| Compound | Symmetry | Case | Theory | Remark | Result | experimental value |
|---|---|---|---|---|---|---|
| copper gallium disulfide | #166 | - | TASK | - | hole mass (harmonic mean over directions) 0.683 m_e | CuGaS2 (I-42d): hole mass = 0.69 m_e (single crystal, Hall-effect analysis) |
| CsTlAg2Br3Cl | #1 | - | r2SCAN+SOC | - | formation energy -1.05 eV per atom | - |
| WNbGe2Si2 | Cm | - | r2SCAN | - | mean distance from the Nb site to its 10 nearest neighbours 2.714 Å | - |
| RuPd2NiGe2 | #115 | under uniaxial strain of +1.5% in the [001] direction, other dimensions fixed | HISS | - | theoretical band gap 0.00 eV | - |
| ordered Sr0.5Ca0.5ScAsO | #6 | - | r2SCAN | - | formation energy -2.36 eV per atom | - |
| Au3As | #221 | - | RPA@r2SCAN | - | formation energy 0.50 eV per atom | - |
| FeRh4 | #87 | - | PBEsol | not the ground state | theoretical band gap 0.00 eV | - |
| Co2NbSi2 | I4/mmm | - | LDA (VWN) | - | density of states within about 0.2 eV of the Fermi level 0.510 states/eV per atom | - |